Computed values

* tetragonal Al4Be (I4/m, no. 87), spin-orbit: if heavy: linear response in r2SCAN EPC constant λ 0.54
* monoclinic TlI2 (P2_1/c, no. 14), (013) facet: r2SCAN+rVV10 E_surf 0.2 J/m^2
* Tl12CuIn13Se26 (R3): r2SCAN G-modulus 17 GPa, Young's modulus (Y) 46 GPa
* Cu2NiO4 (C2/c): r2SCAN+U ΔHf -0.7 eV per atom
* tetragonal InAg2BTe4 (I-4, no. 82): r2SCAN ΔHf -0.1 eV per atom
* Cu2GeSe3 (Pnma): HSE06 ΔHf -0.3 eV per atom [observed: Cu2GeSe3 (Cc): formation enthalpy = -0.3004 eV/atom (powder, 298 K, EMF with a solid Cu+ electrolyte)]
* orthorhombic Ga2NiNa (Cmcm, no. 63): r2SCAN+rVV10 compression modulus 30 GPa
* Be2ThB2O7 (Pmn21): r2SCAN+rVV10 atomic volume 8 A^3/atom
* tetragonal Hf2Si3 (I-4m2, no. 119), (112) facet: r2SCAN+rVV10 E_surf 1.9 J/m^2
* BeGaNS (P3m1), temperature: 300, grain: 20: r2SCAN phonon thermal conductivity along the c axis at 300 K from r2SCAN Boltzmann transport calculations 30.67 W m-1 K-1
* InSn3Sb (Cc): r2SCAN+rVV10 ΔHf 0.0 eV per atom
* tetragonal magnesium indium telluride (I-4, no. 82), wavelength: 430, thickness: 400, diameter: 20, bias: 0.8, gap: HSE06, bands: semilocal: AMSET (on r2SCAN's bands) electron drift mobility in the photodiode 241.6 cm2/V·s, μp in the photodiode 38.1 cm2/V·s
* triclinic TlCs2Sb7 (P-1, no. 2), (01-1) facet: r2SCAN+rVV10 E_surf 0.2 J/m^2
* orthorhombic ZnSiN2 (Pna21): r2SCAN with the gap of HSE06, with independent particles max. principal optical refractive index extrapolated to zero photon energy 2.11, single-oscillator energy E0 9.9 eV
* monoclinic rhenium selenide sulfide (C2/c, no. 15), temperature: 300: r2SCAN+rVV10 vdW-corrected r2SCAN phonon thermal conductivity κph in the direction of best heat conduction at 300 K 49.3 W m-1 K-1, lattice contribution to the thermal conductivity at 300 K (directional average, single isotope per element, r2SCAN + BTE) 33.73 W m-1 K-1, four-phonon scattering fraction for heat-carrying modes at 300 K from the Boltzmann transport equation with r2SCAN 2.0 %, Λ at κ_cum/κL = 0.5 (r2SCAN phonon BTE, 300 K) 214.7 nm, BTE-calculated LTC along the a axis at 300 K using r2SCAN 47.54 W m-1 K-1, phonon thermal conductivity along b at 300 K from r²SCAN Boltzmann transport calculations 49.29 W m-1 K-1
* orthorhombic Al2SiO5 (Imm2, no. 44): r2SCAN magnetic moment 0.0 μB/atom
* sulvanite-type Cu3TaS4 (P-43m), (100) surface: r2SCAN (remark: may be polar) E_surf 0.7 J/m^2
* hexagonal Sc2SiBSe (P-6m2, no. 187), (11-20) facet: r2SCAN work function φ 3.9 eV
* HoCuO3 (Pnma), temperature: 300: Boltzmann equation in the hybrid HSE06 HSE06 lattice thermal conductivity κ_lat at 300 K, averaged over x, y and z 7.82 W m-1 K-1, lattice thermal conductivity along the least conductive direction at 300 K (BTE, HSE06) 5.20 W m-1 K-1, anisotropy factor κ_lat(max)/κ_lat(min) at T = 300 K from the BTE with the HSE06 hybrid functional 2.20, mean fractional phonon linewidth ⟨Γ/ω⟩ at T = 300 K from HSE06 1.5 %, relative coherence contribution to the lattice thermal conductivity at 300 K (BTE, HSE06) 3.61 %
* Cs4Hf3O7(O2) (P21/m): r2SCAN ΔHf -2.7 eV per atom
* orthorhombic Al3LiSi6 (Pmma, no. 51): PBEsol ΔHf 0.0 eV per atom
* orthorhombic Sn2HfS4 (Pnma, no. 62): r2SCAN+rVV10 hole effective mass in the heaviest direction 4.12 m_0, energy separation between the highest and second-highest valence bands at the VBM k-point 0.03 eV, minimum energy spacing between the highest and second-highest valence bands near the band edge 0.00 eV, energy separation between the VBM and the opposite-spin valence band edge 0.00 eV
* cubic Y3CaCO3 (Pm-3m, no. 221): r2SCAN ρ_calc 5.25 g/cm^3, decomposition energy (negative if stable) 10 meV atom⁻¹, cohesive energy 6.41 eV per atom, electronic density of states at the Fermi level N(EF) 0.17 per eV per atom
* tetragonal GaPdNa6K2 (P4/nmm, no. 129): r2SCAN magnetic moment 0.0 μB/atom